We ran M11-L on CsKS (P4/nmm) and found that its calculated largest Eg near the Fermi energy is 2.173 eV and its calculated HOMO-LUMO gap is 2.173 eV.
When Cs at the Ba position (10-fold site) in Ba₄OBr₆ (P6₃mc, no. 186) (1 in 16) is calculated with DD-r2SCANH (remark: doubtful), the calculated largest Eg near the Fermi energy is 3.940 eV.
When Bi at the Te position (3-fold site) in In₂Te₃ (diindium tritelluride) (Cm, no. 8) (1 in 21) is calculated with HSE06, the calculated largest Eg near the Fermi energy is 0.901 eV and the calculated HOMO-LUMO gap is 0.000 eV. In experiments on undoped In2Te3 (high-temperature, sphalerite, F-43m), the band gap is 1.04 eV (298 K).
We ran HSE06 on the neutral Y vacancy (next to 6 Se) in Y₂Tl₂SSe₃ (P3m1, no. 156) (32-atom cell) and found that its calculated largest Eg near the Fermi energy is 1.250 eV and its largest atomic spin magnetic moment is 0.165 μ_B.
When Al at the Mg position in MgPbSSe (P-6m2, no. 187) (under +1.6% of biaxial strain in the (0001) plane (on the ordered crystal's own axes), 25% Al) is calculated with r2SCAN, the calculated largest Eg near the Fermi energy is 0.597 eV and the calculated HOMO-LUMO gap is 0.000 eV.
We ran optB88-vdW on B₂₄C₅As (Cm, no. 8) (far pair) and found that its calculated largest Eg near the Fermi energy is 2.522 eV and its calculated HOMO-LUMO gap is 0.000 eV.
We ran TPSS on ZnV₂O₆ (zinc metavanadate) (Amm2, no. 38) and found that its calculated largest Eg near the Fermi energy is 1.682 eV and its calculated HOMO-LUMO gap is 1.682 eV. Measurements on ZnV2O6 (C2/m) find a band gap of 2.09 eV (powder, diffuse reflectance).
When Te at the Cl position (site 2 of 2) in NiCl₂ (nickel(II) chloride) (P6₃mc, no. 186) (1 in 16) is calculated with HSE06 (remark: doubtful), the calculated largest Eg near the Fermi energy is 1.223 eV. When undoped NiCl2 (R-3m) is measured, the band gap is 4.7 eV.
We ran HSE06 on 4H-zinc sulphide (P6₃mc, no. 186) and found that its calculated largest Eg near the Fermi energy is 3.343 eV and its calculated HOMO-LUMO gap is 3.343 eV. As measured, ZnS (P63mc) has a band gap of 3.85 eV (4H).
When MgH₂OCl₂ (Pnma, no. 62) is calculated with DD-RSH-CAM, the calculated largest Eg near the Fermi energy is 9.153 eV and the calculated HOMO-LUMO gap is 9.153 eV.
We ran DD-r2SCANH on Y₃Cu₃Sb₄ (I-43d, no. 220) and found that its calculated largest Eg near the Fermi energy is 0.616 eV and its calculated HOMO-LUMO gap is 0.616 eV.
When As at the Cd position in rock-salt cadmium sulphide (1 in 27) is calculated with BLYP, the calculated largest Eg near the Fermi energy is 0.580 eV and the calculated HOMO-LUMO gap is 0.000 eV. Experimentally, undoped CdS (P63mc) has a band gap of 2.4 eV (295 K).